At the PBEsol level, K2HF [P4/mmm] (biaxially strained by +3% in the (110) plane) shows a V/N of 20.8 Å³ per atom. At the PBEsol level, Ni3Pt2CoFe2 [Pmm2] shows a DOS near EF (about ±0.2 eV) of 0.619 states/eV per atom, a spin polarization P close to the Fermi level of -44.03 % and a maximum site-projected spin moment of 2.962 μ_B. At the PBEsol level, GeSc2Se2Te2 [I-4m2] (biaxially strained by +0.8% in the (001) plane) shows an energy relative to the unstrained structure of 1.371 meV/atom and a mean in-plane normal stress in the tension-positive convention of 1.261 GPa. At the MACE-MPA-0 (machine-learned potential) level, ZnPb2S3 [I4/mmm] shows a V/N of 26.3 Å³ per atom. According to PBEsol, NbZr2TiN4 [Cmmm] has a V/N of 10.9 Å³ per atom. According to PBE, AgAuCsCl3 [Ama2] (biaxially strained by +1.2% in the (001) plane) has a V/N of 35.7 Å³ per atom. According to MACE-MPA-0 (machine-learned potential), LaHfSr2O6 [Fm-3m] has a V/N of 16.8 Å³ per atom. At the PBE level, Cd8Se3Te5 [Pm] shows a V/N of 34.0 Å³ per atom. According to MACE-MPA-0 (machine-learned potential), PbBaGe2O6 [P4/mmm] has an elastic tensor component C44 of 129.7 GPa, a VRH Poisson's ratio of 0.263, a polycrystalline longitudinal sound velocity of 5.896 km s⁻¹, a transverse sound velocity vt of the polycrystalline aggregate of 3.344 km s⁻¹ and a Debye temperature (elastic) of 479.4 K. According to SCAN, Cd2SeTe [P-4m2] has a calculated Eg of 0.71 eV. According to PBEsol, hcp elemental lithium [P63/mmc] (biaxially strained by +3.6% in the (11-20) plane) (remark: without LO-TO splitting) has a highest-frequency Γ mode without LO–TO splitting of 288 cm^-1. At the PBE level, Pd3Co3Sc2 [P63/mmc] shows a maximum site-projected spin moment of 1.500 μ_B. At the r2SCAN level, zinc-blende gallium monophosphide [F-43m] shows a Hill shear modulus of 57.42 GPa, an E_Hill of 141.9 GPa, an elastic tensor component C11 of 141.0 GPa, an elastic tensor component C12 of 63.77 GPa and an elastic tensor component C44 of 74.93 GPa. In the lab, it shows a shear modulus of 56 GPa (polycrystal, 298 K), a Young's modulus of 140 GPa, a C11 of 140.5 GPa (cubic), a C12 of 62.53 GPa (single crystal, 300 K) and a C44 of 70.47 GPa (zincblende, single crystal, 300 K, n-type, 1-8e16 cm-3). At the PBE level, a 2D form of TaBiSe4 shows a calculated Eg of 0.00 eV. At the r2SCAN level, Al2Mo3Ti3C4 [P-3m1] (pressure: 12 GPa) shows a V/N of 11.9 Å³ per atom. According to rev-vdW-DF2, SnPbSe2 [R3m] has a heat of formation of -0.35 eV atom⁻¹. According to PBEsol, Ta2Hf3Se8Te2 [P3m1] (pressure: 1.5 GPa) has a DOS near EF (about ±0.4 eV) of 0.378 states/eV per atom. According to PBEsol, VTaN2 [P3m1] (pressure: 4.5 GPa) has a relative volume variation of -1.733 %. According to SCAN, Au3As [Pm-3m] (remark: doubtful) has a ⟨vF⟩ of 9.170 10⁵ m/s. At the LDA level, InGa3S4 [P3m1] shows a bulk modulus B0 of 38 GPa. At the PBEsol level, ZnMgO2 [P4mm] (+0.75% [001] uniaxial strain) shows a frequency of the lowest Γ-point optical mode (negative values denote imaginary frequencies) of 97.98 cm^-1, an average high-frequency dielectric constant of 4.214, a static refractive index n(0) averaged over directions of 2.053 and a ne − no of -0.028. At the PBE+D3 level, Cu4GeP10 [R3m] shows a DOS near EF (about ±0.4 eV) of 0.096 states/eV per atom. At the PET-OMat-S (machine-learned potential) level, CuMg4Se5 [I4/mmm] (+1.5% (001) biaxial strain, out-of-plane dimension fixed) shows an energy relative to the unstrained structure of 4.170 meV/atom and a mean in-plane normal stress in the tension-positive convention of 2.113 GPa. At the r2SCAN level, MnAgNaO2 [Cccm] shows a magnetization M of 0.00 Bohr magnetons per atom. At the HSE06@PBE level, NaRbHI [P4mm] shows a calculated Eg of 4.26 eV. At the PBE level, thortveitite-type dicalcium diarsenate [C2/m] shows a me* of 0.54 m_0. At the r2SCAN level, Nb3TaP4 [Pmm2] (biaxially strained by +1.2% in the (010) plane) shows a V/N of 16.1 Å³ per atom. According to PET-MAD-S 1.6+D3(BJ) (machine-learned potential), skippenite (Bi2Se2Te) [R-3m] (+1.6% uniaxial strain along [11-20]) has an energy relative to the unstrained structure of 1.214 meV/atom and a uniaxial normal stress (compression negative) of 0.766 GPa. According to r2SCANh, AlScN2 [R-3m] has a calculated smallest direct gap of 3.801 eV. According to GFN1-xTB (tight binding), titanium(IV) oxide [P3121] has a V/N of 17.0 Å³ per atom. Experiment gives TiO2 (P42/mnm) a volume of 10.39 Å³/atom (300 K, diffraction). At the PBE level, B1 lead monotelluride (+1.5% [001] uniaxial strain) shows a D_calc of 7.764 g/cm^3, an average nearest-neighbor distance ⟨dNN⟩ of 3.279 Å, a smallest first-neighbour distance of lead of 3.279 Å, a longest center-to-vertex distance in the Pb coordination polyhedron of 3.331 Å and a mean transverse normal strain of -0.080 %. In the lab, unstrained PbTe (altaite, Fm-3m) shows a density of 8.15 g/cm³ (298 K). According to PET-OMat-S (machine-learned potential), GeSi2N4 [Pm] (pressure: 5 GPa) has a V/N of 11.0 Å³ per atom.